Crystal, Space group, Case, Functional, Remark, Result, expt.
A15 Ta3Au, -, -, MACE-MPA-0 (machine-learned potential), -, lowest optical phonon at the zone centre (negative if imaginary) 52.91 cm⁻¹, -
A15 Nb3Ge, Pm-3n, +1.5% uniaxial strain along [110], PBEsol, -, "density of states within about 0.2 eV of the Fermi level 1.354 states/eV per atom; energy relative to the unstrained cell 1.247 meV/atom; uniaxial stress, positive in tension 2.327 GPa", -
HgZnTe2, I-42d, -, LDA, -, volume 30.1 Å³/atom, -
MgLiAgTiSe4, I-4, -, SOGGA, -, hole mass (harmonic mean over directions) 1.100 m_e; shear modulus (Hill average) 8.66 GPa; Young's modulus (Hill average) 24.33 GPa; elastic constant C11 53.94 GPa; elastic constant C12 38.08 GPa; elastic constant C13 38.47 GPa, -
Ti2CuAl3, R-3m, ε_biax = +2.25% in the (11-20) plane, r2SCAN, -, volume 15.7 Å³/atom, -
TaCrC, P3m1, -, HSE06, "doubtful: the cells may be in different spin or electronic states, so their differences needn't come from the stated change", lowest optical phonon at the zone centre (negative if imaginary) 191.7 cm⁻¹, -
NiAs-type NbS, P63/mmc, ε_biax = -3% in the (10-10) plane, vdW-DF3-opt1, -, lowest optical phonon at the zone centre (negative if imaginary) 158.1 cm⁻¹, -
TlMgGaCl6, P312, using the TlMgInCl6 cell parameters, r2SCAN, -, mean distance to the nearest neighbour 2.515 Å; mean distance from the Ga site to its 6 nearest neighbours 2.401 Å, -
beta-Bi2Ti4O11, -, +0.5% uniaxial strain parallel to [010], HSE06, -, lowest optical phonon at the zone centre (negative if imaginary) -67.08 cm⁻¹, -
NbS2, R-3m, "(0001) plane strained biaxially by -1.5%, remaining dimensions unchanged", HSE06+D3(BJ), -, "density of states within about 0.2 eV of the Fermi level 0.410 states/eV per atom; mean Fermi velocity 6.164 10⁵ m/s; energy relative to the unstrained cell 5.959 meV/atom; mean in-plane stress, positive in tension -3.589 GPa", -
Si, Ia-3, at 6 GPa, WC, -, volume 17.2 Å³/atom, Si (Ia-3) at ambient pressure: volume 18.26 Å³/atom (diffraction)
Pd2Cu3In3, P-62m, -, SCAN, doubtful: it includes the strain energy of another functional's geometry, energy of formation -0.18 eV/atom, -
AlSeCl7, P1, -, mBJ, -, calculated band gap 3.54 eV, -
chalcopyrite ZnGeN2, -, -, PBEsol, -, volume 11.3 Å³/atom, ZnGeN2 (Pna21): volume 11.40 Å³/atom (diffraction)
Na2Ga2OSe3, C2, +1% uniaxial strain along [010], HSE06, -, calculated smallest direct gap 3.001 eV, -
Ag2NaLiZn2Se4, C222, -, PET-OMat-S (machine-learned potential), -, energy of formation -0.53 eV/atom, -
Sn3Ge4, R-3m, -, PET-OMAD-S (machine-learned potential), -, volume 27.7 Å³/atom, -
Cs2LiAg3F6, C2, using the Cs2Na3LiF6 cell parameters, r2SCAN, -, lowest optical phonon at the zone centre (negative if imaginary) -43.78 cm⁻¹; mean electronic relative permittivity 2.929; long-wavelength refractive index (mean over directions) 1.711, -
HfVAl2, P4/mmm, -, GAM, -, "density of states within about 0.2 eV of the Fermi level 0.735 states/eV per atom; mean Fermi velocity 3.431 10⁵ m/s; Drude plasma energy (mean over directions) 4.497 eV; Drude plasma energy (in the basal plane) 4.348 eV; Drude plasma energy (along c) 4.782 eV; resistivity times mean free path, ρλ (mean over directions) 10.93 10⁻¹⁶ Ω m²", -
LaAuSb, P3m1, -, BEEF-vdW, -, energy of formation -0.88 eV/atom, -
IrRhPt10, I4/mmm, under 4.5 GPa, HSE06, -, calculated band gap 0.00 eV, -
MgPd5Al4, P4/mmm, -, PBEsol, -, density of states within about 0.2 eV of the Fermi level 0.340 states/eV per atom; shear modulus (Hill average) 47.14 GPa; Young's modulus (Hill average) 127.6 GPa; elastic constant C11 179.7 GPa; elastic constant C12 127.1 GPa; elastic constant C13 131.0 GPa, -
BeCd3Te4, I-42m, -, PET-OMAD-S (machine-learned potential), without LO-TO splitting, top optical phonon 424 cm-1, -
CaRhZn5, P4/mmm, -, LDA, -, density of states within about 0.2 eV of the Fermi level 0.476 states/eV per atom, -